Computed values

At the r2SCAN+SOC level, monoclinic PbMgCd2Zn2Se6 (space group Cm) shows an atomic volume of 26.8 Å^3/atom.
According to SevenNet-l3i5 (machine-learned potential), triclinic Sr2Al3Ga5S14 (space group P1) has a maximum zone-centre phonon frequency ω_max of the modelled cell of 474.5 cm^-1 and a mixing energy relative to SrGa4S7 and SrAl4S7 in the C2/c structure of 0.646 meV atom⁻¹.
According to DFT-PBEsol, cubic Mn2CoSn (space group F-43m) (-1.2% uniaxial strain along [111]) (remark: doubtful) has a softest optical mode frequency at q = 0 (negative if unstable) of 190.7 cm^-1.
According to DFT-PBEsol, SrCdAg5 (space group I-4m2) has a softest optical mode frequency at q = 0 (negative if unstable) of 64.49 cm^-1.
According to rVV10, monoclinic CoC2N2S2 (space group C2/m) (at 0.5 GPa) (remark: doubtful) has an atomic volume of 15.0 Å^3/atom. In experiments on CoC2N2S2 (C2/m) at ambient pressure, the volume is 16.72 Å³/atom (300 K, diffraction).
According to DFT-r2SCAN, tetragonal TiWSi (space group P4/nmm) (remark: without LO-TO splitting) has an ω_max(Γ) of 397 cm^-1.
According to r2SCAN+D3(BJ), Hf3Te2 (space group I4/mmm) (+0.75% biaxial strain in the (001) plane) has an εzz (z normal to the (001) plane) of -0.405 %.
According to DFT-HSE06, orthorhombic WNi2 (space group Immm) (remark: without LO-TO splitting) has an ω_max(Γ) of 273 cm^-1.
At the DFT-HSE06 level, triclinic AuCuInGaTe3Se (space group P1) shows a heat of formation of -0.40 eV per atom.
At the DFT-PBEsol level, cubic BaSrAlNbO6 (space group F-43m) shows a polycrystalline shear modulus in the Voigt-Reuss-Hill approximation of 108.4 GPa, a VRH-averaged elastic modulus E of 270.0 GPa, a maximum zone-centre phonon frequency ω_max of the modelled cell of 794.2 cm^-1, a Hill-averaged Poisson ratio of 0.246, an isotropic aggregate VP of 7.309 km s⁻¹ and a vt (polycrystal) of 4.245 km s⁻¹.
According to DFT (LDA), cubic Sc4PSe3 (space group Pm-3m) (-1% biaxial strain in the (111) plane) has an atomic volume of 18.6 Å^3/atom.
At the DFT-HSE06 level, trigonal InGaBP3 (space group P3m1) (+1% biaxial strain in the (0001) plane, other dimensions held) shows an avg. NN distance rNN of 2.214 angstrom, a shortest center-to-vertex distance in the In coordination polyhedron of 2.447 angstrom and a maximum first-shell In–neighbour separation r_max of 2.522 angstrom.